Calculated properties

GGA-PBE run on InGa2Al5N8 (P-42m) finished: cell parameter a = 4.521 Å, lattice parameter c = 9.012 Å, crystallographic density Dx = 4.519 g/cc, ⟨dNN⟩ = 1.933 Å, shortest bond length from Al to its first coordination sphere = 1.905 Å, distance from Al to its farthest first-shell neighbor = 1.918 Å
GGA-PBE run on MnI2, 2D sheet, +2% uniaxial strain along the shortest lattice vector (remark: doubtful) finished: electron band mass = 1.00 m_0
SevenNet-0 (machine-learned potential) run on Ga2AlAs2Sb (P3m1) finished: elastic modulus C44 = 19.42 GPa, Poisson's ratio (Hill) = 0.316, estimated Vickers hardness (empirical correlation) = 3.356 GPa, polycrystalline longitudinal sound velocity = 4.168 km/s, polycrystalline transverse sound velocity = 2.164 km/s, Debye temperature ΘD from the average sound velocity = 244.8 K
HSE06@PBE run on Ta2O5 (I4/mmm), under an applied pressure of 2.5 GPa finished: theoretical Eg^dir = 3.522 eV; vs observed: Ta2O5 (Amm2) at ambient pressure: band gap = 4.0 eV (powder, diffuse reflectance)
LDA run on HgZnS2 (R3m), under an applied pressure of 4 GPa finished: theoretical Eg^dir = 0.459 eV
PW91 run on MoS2, sheet finished: ionization energy = 6.00 eV
EAM (force field) run on Fe4Co3Pt (P4/mmm) finished: elastic modulus C44 = 133.9 GPa
GGA-PBEsol run on Nb2C (Pnma), under uniaxial strain of +0.8% in the [010] direction finished: DOS within ~0.4 eV of EF = 0.465 states/eV per atom, elastic strain energy = 0.946 meV/atom, uniaxial stress (tension positive) = 2.831 GPa
PBE+D3(BJ) run on Zr2SSe3 (P3m1) finished: E_form = -1.27 eV per atom
rev-vdW-DF2 run on ScGe2SbTe5 (P3m1) finished: hole effective mass (harmonic mean over directions) = 0.126 m_0
GGA-PBEsol run on GeSc2Se2Te2, 2D sheet (remark: doubtful) finished: vacuum work function = 5.14 eV
PBE+D3(BJ) run on SbTaH8 (Pmmm) finished: cell volume per atom = 9.0 A^3/atom
r²SCAN run on CuGaTi2S6 (P4/mmm) (remark: doubtful) finished: electronic density of states at the Fermi level N(EF) = 0.423 states/eV per atom
MACE-MPA-0 (machine-learned potential) run on TbCd2Ga (Fm-3m) (remark: without LO-TO splitting) finished: highest-frequency Γ mode without LO–TO splitting = 129 cm-1
PET-OMat-S (machine-learned potential) run on Mn2SeTe (Cm), +2% (010) biaxial strain, out-of-plane dimension fixed (remark: doubtful) finished: elastic strain energy = 6.110 meV/atom, avg. in-plane stress (+ = tension) = 1.550 GPa
SevenNet-l3i5 (machine-learned potential) run on ZnAg3 (P6_3/mmc) finished: E_form = -0.03 eV per atom
MEAM (force field) run on Ti3Ni3Al2 (Pm) finished: K0 = 143 GPa
GGA-PBEsol run on MoC (F-43m), on the lattice of TaC finished: ⟨dNN⟩ = 2.076 Å, average distance from the Mo site to its 4 nearest neighbors = 2.076 Å
GGA-PBE run on PdNi6AgIn4 (Pmm2) finished: distance from In to its farthest first-shell neighbor = 3.058 Å
SevenNet-l3i5+D3(BJ) (machine-learned potential) run on BaH2 (P63/mmc) finished: E_form = -0.54 eV per atom; vs observed: BaH2 (Pnma): formation enthalpy = -178.7 kJ/mol (298.15 K, solution calorimetry of Ba and BaH2 in aqueous HCl)
RPBE run on CuIn4 (I4/mmm), under uniaxial strain of -3% in the [100] direction finished: theoretical bandgap energy = 0.00 eV
WC run on C14 Laves phase NbFe2 finished: DOS within ~0.4 eV of EF = 1.395 states/eV per atom, spin polarization P close to the Fermi level = -4.97 %, max. atomic spin moment ms = 1.292 μB
CHGNet 0.3.0 (machine-learned potential) run on body-centered cubic Al finished: cell volume per atom = 17.1 A^3/atom; vs observed: Al (Fm-3m): volume = 16.60 Å³/atom (diffraction)
MACE-MPA-0 (machine-learned potential) run on HfSn2GeO8 (Cmm2), under uniaxial strain of +3% in the [100] direction finished: elastic strain energy = 9.432 meV/atom, uniaxial stress (tension positive) = 8.343 GPa
GGA-PBEsol run on KLuS2 (R-3m), -1.5% (10-10) biaxial strain finished: elastic strain energy = 3.532 meV/atom, avg. in-plane stress (+ = tension) = -1.611 GPa
GLLB-SC run on SrCaHf2O6 (I-42m) finished: hole effective mass (harmonic mean over directions) = 1.189 m_0
GGA-PBE run on NaCuVO4 (Cmcm) finished: DOS within ~0.4 eV of EF = 0.453 states/eV per atom, max. atomic spin moment ms = 0.001 μB
LDA run on Al3AsSb2 (Imm2), +0.8% (001) biaxial strain (remark: without LO-TO splitting) finished: highest-frequency Γ mode without LO–TO splitting = 344 cm-1
MACE-MPA-0 (machine-learned potential) run on Rb2TaNbO6 (Fm-3m) (remark: without LO-TO splitting) finished: highest-frequency Γ mode without LO–TO splitting = 824 cm-1
Stillinger-Weber (force field) run on Cd2ZnSeTe2 (Imm2), +2% (100) biaxial strain finished: elastic strain energy = 6.270 meV/atom, avg. in-plane stress (+ = tension) = 1.653 GPa
GGA-PBEsol run on NiSi2 (Fm-3m) finished: K0 = 158 GPa
WC run on ZrN (P6_3/mmc) finished: DOS within ~0.2 eV of EF = 0.301 states/eV per atom